r2SCAN predicts that WRe2CN (space group R3m) has a density of 17.61 g/cm³, a cohesive energy of 7.17 eV/atom and a states at Fermi level of 0.319 per eV per atom.
r2SCAN gives InGe3N5 (space group Pna21) a volume of 13.2 Å³ per atom.
r2SCAN predicts that BaCo4N2 (space group P-1) has a density of 6.54 g/cm³, an energy above competing phases of 224 meV/atom, a cohesive energy of 4.43 eV/atom and a states at Fermi level of 0.62 per eV per atom.
r2SCAN gives Nb4V3Mn11(0001) (space group P-3m1) a work function of 3.43 eV.
the RPA on the volume (on r2SCAN's orbitals) gives Fr2SbH (space group Pnma) a volume by the RPA of 41.18 Å³ per atom.
PET-OMat, harmonic, on a structure that the potential relaxed and DFT didn't predicts that BaV2Sb2 (space group P-1) has a lowest optical phonon at Γ (negative if imaginary) by a learned potential of 6 cm⁻¹, a highest phonon at Γ without the LO shift by a learned potential of 299 cm⁻¹, a lowest phonon among the waves that double the cell (negative if imaginary) by a learned potential of 3 cm⁻¹, a most imaginary phonon (negative, or 0 if there is none) by a learned potential of 0 cm⁻¹, a top of the phonon spectrum by a learned potential of 303 cm⁻¹ and a mean phonon frequency by a learned potential of 142 cm⁻¹.
r2SCAN predicts that ZrFeSi (space group P4/nmm) has a volume of 15.6 Å³ per atom.
r2SCAN predicts that Cu2V2O7 (space group Fdd2) has a density of 4.03 g/cm³, an energy above competing phases of 8 meV/atom and a cohesive energy of 5.25 eV/atom. In the lab, Cu2V2O7 (Fdd2) shows a density of 3.969 g/cm³ (α, single crystal, measured density).
the relaxation of a second structure type (r2SCAN+rVV10) gives LiAt (space group P6_3/mmc) a calculated functional's gap in the rock-salt form of 3.55 eV.
r2SCAN predicts that Ti5V2N8 (space group I4/mmm) has a largest atomic moment of 1.20 μB, a magnetisation of 0.00 T, a size of the spin polarisation at Fermi level of 0.00 % and a lead of parallel spins over the best other order of -149 meV per magnetic atom.
r2SCAN+rVV10 gives SnOS (space group I4/m) a density of 5.29 g/cm³, an energy above competing phases of 82 meV/atom and a cohesive energy of 4.29 eV/atom. Experiment gives SnOS (phase not stated) a density of 5.31 g/cm³ (experimental, not X-ray).
derived from the RPA on the spins' coupling (on r2SCAN+U's orbitals) gives Ba2BiFeO6 (space group Fm-3m) a lead of the best antiparallel order over parallel spins by the RPA of 97 meV per magnetic atom.
r2SCAN gives CuReN2(10-10) (space group P6_3/mmc) a surface energy of 2.58 J/m².
PBEsol+DMFT at 600 K predicts that Mg3CrTi2N6 (space group P2/c) (double counting: following, bands: pbesol, kelvin: 600) has a magnetic ions' share of the states at the poorer edge of the gap by DMFT, taken as 0 if there is no gap or a wide band sets it of 0.00 %.
r2SCAN gives Li2Mn2GaTe5 (space group P1) a largest atomic moment of 4.25 μB, a magnetisation of 0.34 T, a size of the spin polarisation at Fermi level of 100 % and a lead of parallel spins over the best other order of 32 meV per magnetic atom.
r2SCAN gives V2CuSn (space group P2_1/m) (remark: the magnetic order is undecided) a net magnetic moment of 0.00 μB per atom.
r2SCAN+U+rVV10 predicts that CuCoVO4 (space group R3) has a bulk modulus of 89 GPa.
r2SCAN gives CsAl2I7 (space group Pnma) a shear modulus of 3 GPa and a Young's modulus of 7 GPa.
HSE06 gives Bi2Zn2Mn3In4Te8 (space group P-3m1) a calculated band gap of 0.00 eV.
r2SCAN+DMFT at 600 K, paramagnetic gives YCu2O4 (space group C2/c) a largest instantaneous local moment along one axis by DMFT of 0.91 μB and a paramagnet's largest lasting local moment along one axis by DMFT of 0.71 μB.
r2SCAN predicts that the (10-10) surface of Li5SbSe (space group P63/mmc) has an ionization potential of 3.24 eV.
r2SCAN+U gives CaCuGe2O6 (space group C2/c) a volume of 11.9 Å³ per atom. In the lab, CaCuGe2O6 (P21/c) shows a volume of 11.77 Å³/atom (328 K, diffraction).
r2SCAN gives NaAuHfO3 (space group C2/c) a density of 8.55 g/cm³, an energy above competing phases of 81 meV/atom and a cohesive energy of 5.57 eV/atom.
r2SCAN+rVV10 gives BaMnCuAsTe(103) (space group P4/nmm) an ionization potential of 3.55 eV.